First-principles data

Crystal; Space group; System; Method; Result; measured
V2MoO8; Cmm2; +0.75% axial strain in the [100] direction; r²SCAN; "longest distance from Mo to its first shell of neighbours 1.901 Å; mean transverse strain -0.315 %"; -
Au2Co2TeO6; C2/m; -; r2SCAN+rVV10; largest spin moment on one atom 2.666 μB; -
hexagonal diamond Si; P63/mmc; -2.4% (11-20) biaxial strain; Stillinger-Weber (force field); volume 19.5 Å³/atom; unstrained Si (Fd-3m): volume 20.02 Å³/atom (298 K, diffraction)
Y3GaSe4S2; P1; +3.6% biaxial strain in the (001) plane; GGA-PBEsol; volume 25.1 Å³/atom; -